r2SCAN run on cubic V6NiPd (space group Pm-3) finished: cell volume per atom = 13 A^3/atom
r2SCAN run on monoclinic LiSr2AlAs2Se (space group P2/m) finished: cell volume per atom = 25 A^3/atom
r2SCAN+rVV10 run on BeAl2SiO6 (space group Pnma) finished: cell volume per atom = 8 A^3/atom
r2SCAN run on Sr6PdTi5V12O48 (space group P-1) finished: cell volume per atom = 14 A^3/atom
HSE06 run on MgCd2BeS4 (space group I-4) finished: cell volume per atom = 21 A^3/atom
LDA run on Hf2Cd2N (space group P-3m1) finished: cell volume per atom = 17 A^3/atom
r2SCAN run on cubic Ta3Co2Si (space group Fd-3m) finished: cell volume per atom = 14 A^3/atom
rev-vdW-DF2 run on hexagonal ZrI2 (space group P63/mmc) finished: cell volume per atom = 31 A^3/atom; vs measured: ZrI2 (P21/m): volume 31.61 Å³/atom (diffraction)
r2SCAN run on Hf6Cd4Tl2N3 (space group C2/m) finished: cell volume per atom = 18 A^3/atom
r2SCAN+rVV10 run on monoclinic CaSc4In2S8 (space group Pm) finished: cell volume per atom = 23 A^3/atom
r2SCAN run on monoclinic LiCu2Mg2Be2Al3S10 (space group P21) finished: cell volume per atom = 19 A^3/atom
r2SCAN+rVV10 run on Ac3GeTe2I (space group I4122) finished: cell volume per atom = 41 A^3/atom